Simulation summary

Within revPBE, Fe2SrO3 (space group Cmmm) is found to have a net magnetization of 1.03 μB per atom.
Within PET-OMAD-S+D3(BJ) (machine-learned potential), SnO (space group Pmn21) is found to have a volume of 16.5 Å^3/atom. Experimentally, SnO (P4/nmm) has a volume of 17.46 Å³/atom (diffraction).